Calculated properties

tetragonal Sr2TiTaO6 (space group P4/mmm)
functional: PBEsol
heat of formation: -3.18 eV per atom

orthorhombic RuNbO4 (space group Cmmm), +1.2% biaxial strain in the (001) plane
functional: PBE
mean atomic volume: 11.6 A^3/atom

monoclinic ordered Ge1.5Si1.5N4 (space group C2), +1% biaxial strain in the (010) plane
functional: PBEsol
electron band mass: 0.36 m_e

rhombohedral YScGa2N4 (space group R-3m)
functional: PBEsol
electron band mass: 0.43 m_e

Mn5FeSn2 (space group Amm2), at 15 GPa
functional: MACE-MPA-0 (machine-learned potential)
mean atomic volume: 12.5 A^3/atom

CoPS4, 2D slab
functional: PBEsol
heat of formation: -0.35 eV per atom

beta-quartz germanium oxide
functional: r2SCAN
electron band mass: 0.39 m_e

rhombohedral Na2SbNbO6 (space group R-3)
functional: PBEsol
ρ: 5.051 g/cc
average nearest-neighbor distance: 2.053 Å
cell parameter a: 5.480 Å
c lattice constant: 13.53 Å
average Sb-site bond length (6 nearest neighbors): 1.982 Å

monoclinic MnPdAs2O7 (space group C2/c)
functional: PBE+U
max. atomic spin moment ms: 4.630 Bohr magnetons

cubic EuNdC12 (space group Fm-3m)
functional: PBE+U
mean atomic volume: 9.9 A^3/atom

hexagonal CuSi3 (space group P-6m2)
functional: PBEsol
remark: doubtful
electronic DOS in a window of about ±0.2 eV centered on the Fermi energy: 0.360 states/eV per atom
mean Fermi speed: 9.951 10⁵ m/s

monoclinic OsRuAs4 (space group P2/m)
functional: PET-MAD-S 1.6 (machine-learned potential)
remark: without LO-TO splitting
highest phonon wavenumber at q = 0 (without LO–TO splitting): 313 cm-1

TiNiAl2 (space group I4/mmm), +3% uniaxial strain along [001]
functional: MACE-MPA-0 (machine-learned potential)
mean atomic volume: 13.9 A^3/atom

cubic lithia (Li2O) (space group Fm-3m), +2.4% biaxial strain in the (110) plane
functional: PBE
remark: doubtful: it includes the strain energy of another functional's geometry
strain energy: 1.639 meV atom⁻¹

monoclinic Sn2Si3C4Ge (space group Cm), +2% biaxial strain in the (001) plane
functional: PBEsol
strain energy: 8.068 meV atom⁻¹
direction-averaged in-plane stress σip (positive for tension): 4.835 GPa

rhombohedral TaV2MoSe6 (space group R3)
functional: MS2
remark: doubtful
electronic DOS in a window of about ±0.2 eV centered on the Fermi energy: 0.346 states/eV per atom
spin polarisation in the vicinity of the Fermi level: 79.85 %
max. atomic spin moment ms: 2.030 Bohr magnetons

monoclinic InGaAsSb (space group Pm)
functional: PBEsol
mean atomic volume: 28.4 A^3/atom

Sn4SeTe3 (space group P4/mmm), -4.5% biaxial strain in the (001) plane, other dimensions held
functional: HSE06
remark: doubtful: the step to a band edge, which was taken from another method's bands, may not hold here
calculated bandgap energy: 0.00 eV

vacancy-ordered double perovskite cesium hexaiodotellurate
functional: PET-OMat-S (machine-learned potential)
mean atomic volume: 49.2 A^3/atom

rhombohedral Zn2HfSnO6 (space group R3)
functional: MACE-MPA-0 (machine-learned potential)
mean atomic volume: 11.9 A^3/atom

hexagonal gallium(II) sulfide (GaS) (space group P63/mmc), started as wurtzite
functional: LDA
electronic DOS in a window of about ±0.2 eV centered on the Fermi energy: 0.364 states/eV per atom
mean Fermi speed: 6.569 10⁵ m/s

tetragonal ordered W0.75Mo0.25O3 (space group P4)
functional: PET-OMat-S (machine-learned potential)
mean atomic volume: 14.2 A^3/atom

t-selenium, at 6 GPa
functional: PBE+D3
calculated Eg^dir: 0.180 eV
measured: Se (P3221) at ambient pressure: smallest direct gap 1.95 eV (at an unstated temperature)

rhombohedral Sc3AlO6 (space group R3), on the lattice of In3AlO6
functional: HSE06
calculated Eg^dir: 6.002 eV

hexagonal K5NaSe3 (space group P-62m), at 1.5 GPa
functional: PBE
cell parameter a: 8.799 Å
c lattice constant: 4.530 Å
ρ: 2.490 g/cc
average nearest-neighbor distance: 3.045 Å
shortest Na–neighbor distance in the first coordination shell: 2.718 Å
largest Na–ligand distance in the first coordination shell: 2.718 Å

monoclinic indium tantalate (InTaO4) (space group P2/c), on the lattice of GdTaO4
functional: PBE
average nearest-neighbor distance: 2.002 Å
average In-site bond length (8 nearest neighbors): 2.487 Å

orthorhombic Pb3Se2Te (space group Immm)
functional: PBE
mean atomic volume: 31.9 A^3/atom

Co (space group Fm-3m), +1% uniaxial strain along [111]
functional: WC
electronic DOS in a window of about ±0.2 eV centered on the Fermi energy: 1.125 states/eV per atom
mean Fermi speed: 3.858 10⁵ m/s
spin polarisation in the vicinity of the Fermi level: -73.46 %
max. atomic spin moment ms: 1.734 Bohr magnetons
strain energy: 1.164 meV atom⁻¹
uniaxial stress σ (positive in tension): 4.064 GPa
measured: Co (cubic close-packed (fcc), nanocrystalline, Fm-3m): ordered moment 1.8 μB (film, 21.6 nm, for Co, 300 K, SQUID magnetometry)

rock-salt TiN (space group Fm-3m), +1.5% biaxial strain in the (001) plane
functional: MEAM (force field)
strain energy: 9.433 meV atom⁻¹
direction-averaged in-plane stress σip (positive for tension): 10.20 GPa

tetragonal barium titanium oxide
functional: HSE06
calculated bandgap energy: 3.31 eV
measured: band gap 3.3 eV (perovskite, approximate)

Ga3ScO6 (space group R32)
functional: GFN1-xTB (tight binding)
B0: 132 GPa

tetragonal Ba3Sn2Te7 (space group I4/mmm), at 2 GPa
functional: PBEsol
cell parameter a: 5.446 Å
c lattice constant: 27.73 Å
ρ: 6.229 g/cc
average nearest-neighbor distance: 2.976 Å